| crystal | symmetry | case | method | remark | result | measured |
|---|---|---|---|---|---|---|
| SrGa2O4 | P21, monoclinic | - | DFT (r2SCAN) | - | lattice parameter a 5.316 Å; unit cell dimension b 8.986 Å; c lattice constant 8.492 Å; calculated density 4.777 g/cm^3; average nearest-neighbour interatomic distance 1.931 Å; lattice parameter β (conventional cell) 93.75 degrees | - |
| LiAgTa2Se6 | R3 | - | MACE-MPA-0 (machine-learned potential) | - | lowest zone-center optical phonon frequency (negative if imaginary) 26.70 cm⁻¹ | - |
| In2ZrF6 | P-3m1, trigonal | - | DFT (LDA) | without LO-TO splitting | highest-frequency Γ mode without LO–TO splitting 576 cm⁻¹ | - |
| ordered Rb0.5Cs0.25K0.25AgTe | C2/m, monoclinic | - | DFT-PBEsol | - | E_form -0.61 eV per atom | - |
| delafossite AgAlO2 | R-3m, rhombohedral | biaxial ε_∥ = +1.6%, (0001) plane | rVV10 | - | calculated VBM–CBM gap 1.37 eV | unstrained AgAlO2 (R-3m): optical gap 3.6 eV (powder, diffuse reflectance) |
| SnSi2 | P3m1 | +3.6% biaxial strain in the (0001) plane | N12 | - | volume 25.3 Å³ per atom | - |
| Ti4Ru4C3N | I4mm, tetragonal | - | DFT (r2SCAN) | - | volume 11.4 Å³ per atom | - |
| Ca6S5Te | C2/m, monoclinic | - | r2SCAN+rVV10 | - | hole eff. mass (directional harmonic avg.) 0.525 m₀ | - |
| TaNbSe | P4/nmm, tetragonal | - | rVV10 | - | DOS within ~0.4 eV of E_F 0.626 states/eV per atom; maximum zone-centre phonon frequency ω_max of the modelled cell 227.6 cm⁻¹; mixing enthalpy with respect to P4/nmm Ta2Se and P4/nmm Nb2Se -36.35 meV/atom | - |
| SrMgO2 | P3121, trigonal | - | DFT-PBEsol | - | C13 56.61 GPa; C33 141.8 GPa; C44 36.33 GPa; VRH Poisson's ratio 0.315; longitudinal wave speed c_L in a polycrystal 6.050 km/s; v_t (polycrystal) 3.144 km/s | - |
| LaAgCdSb2 | P3m1 | at 1 GPa | DFT-PBEsol | - | lowest zone-center optical phonon frequency (negative if imaginary) 43.55 cm⁻¹ | - |
| ordered AgInZrTe1.5Se1.5 | Pm, monoclinic | - | hybrid DFT (HSE06) | doubtful: it includes the strain energy of another functional's geometry | mixing enthalpy with respect to P21/m AgInZrTe3 and P21/m AgInZrSe3 27.86 meV/atom | - |